## orthorhombic TiMo2Si6 in C222
DFT (PBE) results
density of states within about 0.2 eV of the Fermi level: 0.382 states/eV per atom

## PdAuSn8 in C222, (010) surface, 11.8 Å film
DFT (r2SCAN) results
density of states within about 0.2 eV of the Fermi level: 0.434 states/eV per atom

## cubic PtBi2(001) surface, 3.4 Å film
DFT (PBE) results
density of states within about 0.2 eV of the Fermi level: 0.504 states/eV per atom

## orthorhombic Nb2AsP(010) surface in Imm2, 5.1 Å film
DFT (PBEsol) results
density of states within about 0.2 eV of the Fermi level: 0.915 states/eV per atom

## Ag in R-3m
DFT-LDA results
density of states within about 0.2 eV of the Fermi level: 0.281 states/eV per atom
mean Fermi velocity: 13.10 10⁵ m/s

## tetragonal LaNi2Si2(100) surface in I4/mmm, 6.1 Å film
DFT (PBEsol) results
remark: doubtful
density of states within about 0.2 eV of the Fermi level: 0.636 states/eV per atom

## monoclinic FeC2N2S2 in C2/m, two-dimensional structure, 1 layer
DFT (PBEsol) results
density of states within about 0.2 eV of the Fermi level: 0.438 states/eV per atom
spin polarisation near the Fermi level: -97.84 %
largest spin moment on one atom: 3.459 μB

## hexagonal HfZrN2 in P-6m2
DFT (PBE) results
density of states within about 0.2 eV of the Fermi level: 0.256 states/eV per atom

## 3R-TaS2, two-dimensional structure, 1 layer
PBE+D3(BJ) results
density of states within about 0.2 eV of the Fermi level: 0.747 states/eV per atom

## HfZr in P-6m2, (11-20) surface, 9.5 Å film
WC results
remark: doubtful
density of states within about 0.2 eV of the Fermi level: 0.881 states/eV per atom

## monoclinic RuIr(100) surface in C2/m, 4.4 Å film
DFT (PBEsol) results
density of states within about 0.2 eV of the Fermi level: 1.488 states/eV per atom

## FeSi-type PtAl
DFT (PBEsol) results
density of states within about 0.2 eV of the Fermi level: 0.211 states/eV per atom

## monoclinic CoNiGeSi(001) surface in P2_1, 4.5 Å film
DFT (PBEsol) results
density of states within about 0.2 eV of the Fermi level: 0.618 states/eV per atom

## hexagonal BiPd(10-10) surface in P6_3/mmc, 7.4 Å film
DFT (PBEsol) results
density of states within about 0.2 eV of the Fermi level: 0.791 states/eV per atom

## WMo in Cmmm, (100) surface, 9.4 Å film
DFT (PBEsol) results
density of states within about 0.2 eV of the Fermi level: 1.004 states/eV per atom

## trigonal ZrCrCN(11-20) surface in P3m1, 7.6 Å film
DFT (PBEsol) results
density of states within about 0.2 eV of the Fermi level: 0.584 states/eV per atom
spin polarisation near the Fermi level: 9.81 %
largest spin moment on one atom: 0.881 μB

## AlB2-type CrB2 in P6/mmm
DFT (PBEsol) results
density of states within about 0.2 eV of the Fermi level: 0.855 states/eV per atom
mean Fermi velocity: 2.639 10⁵ m/s
spin polarisation near the Fermi level: 57.93 %
largest spin moment on one atom: 0.645 μB
observed: ordered moment = 0.5 μB (hexagonal C32 (AlB2-type), single crystal, for Cr, neutron scattering)

## TiNbSi2 in Immm, (100) surface, 5.4 Å film
PW91 results
density of states within about 0.2 eV of the Fermi level: 0.908 states/eV per atom

## tetragonal CuO(101) surface in P4_2/mmc, 10.3 Å film
RPBE results
density of states within about 0.2 eV of the Fermi level: 0.634 states/eV per atom

## BeNi3Al2, (010) film, about 12 Å thick ({110} on the underlying cubic axes), with Si for the outermost Al
DFT (PBE) results
density of states within about 0.2 eV of the Fermi level: 0.480 states/eV per atom

## trigonal In2GaSb3 in P3m1
DFT (r2SCAN) results
remark: doubtful
density of states within about 0.2 eV of the Fermi level: 0.014 states/eV per atom

## hexagonal Ta2NbN3(10-10) surface in P-62m, 18.0 Å film
DFT (PBEsol) results
density of states within about 0.2 eV of the Fermi level: 0.312 states/eV per atom

## alpha-Nb2C(100) surface in Pnma, 16.3 Å film
DFT (PBEsol) results
density of states within about 0.2 eV of the Fermi level: 0.548 states/eV per atom

## Pd2PtCo3O6, (100) film, about 13 Å thick (on the ordered crystal's own axes), with S for the outermost O
DFT-LDA results
density of states within about 0.2 eV of the Fermi level: 0.381 states/eV per atom